DFT results

Compound, Symmetry, System, Method, V/N [Å^3/atom], experimental value
Zn2CdO3, "I-4m2, no. 119", under biaxial strain of +0.75% in the (001) plane, DFT-LDA, 12.5, -
Al2Ga3P5, "Imm2, no. 44", -, DFT (PBEsol), 20.3, -
Cd2SSe, P-4m2, -, DFT-LDA, 25.9, -
ZnPdMg2, "P4/mmm, no. 123", uniaxial strain ∥ [110]: -3%, DFT (PBEsol), 16.2, -
hcp Pd, -, -, PET-MAD-S 1.6 (machine-learned potential), 15.0, Pd (Fm-3m): volume 14.71 Å³/atom (diffraction)
In, "I4/mmm, no. 139", -, DFT (PBE), 27.5, volume 26.02 Å³/atom (diffraction)
Hg3S2Te, C2, P1 order with 13% unlike pairs, PBE+D3(BJ), 26.4, -
AlYO3, "Imma, no. 74", uniaxial strain ∥ [001]: -0.75%, SevenNet-0 (machine-learned potential), 10.4, unstrained AlYO3 (P63/mmc): volume 12.34 Å³/atom (diffraction)
MoWP2Br2, "P-6m2, no. 187", at a pressure of 2 GPa, PBE+D3(BJ), 17.5, -
Fe, "I4/mmm, no. 139", uniaxial strain ∥ [001]: +2.4%, EAM (force field), 11.8, "unstrained Fe (Im-3m): volume 11.76 Å³/atom (298 K, diffraction)"
Zr3CrN4, C2/m, at 10 GPa, SevenNet-l3i5 (machine-learned potential), 11.4, -
Al8Mn4Lu, "I4/mmm, no. 139", -, DFT (PBE), 14.9, -
Hf2Ti2CrC5, R-3m, -1% biaxial strain in the (0001) plane, PET-OMat-S (machine-learned potential), 10.7, -
B5Sb3As2, Imm2, -, DFT (PBEsol), 16.1, -
Pt2Ni2GeSi3, Pm, -, PET-OMat-S (machine-learned potential), 14.1, -
CoZrAs, "P4/nmm, no. 129", -, r2SCAN meta-GGA, 17.7, -